NiAs-type IrTe: calculated and measured properties

### Volume
| source | value | notes |
|---|---|---|
| measured | 18.09 Å³/atom | diffraction |
| PBE | 20.71 Å³/atom | calculated |
| r2SCAN | 20.27 Å³/atom | calculated |
| r²SCAN+rVV10 | 20.05 Å³/atom | calculated |